Calculated properties

## L12 ErPt3
BEEF-vdW results
volume: 17.6 Å³ per atom
experiment: volume 16.63 Å³/atom (diffraction)

## β-GeTe
BLYP results
energy of formation: -0.03 eV per atom
experiment: GeTe (R3m): formation enthalpy -7.8 kcal/mol (298 K)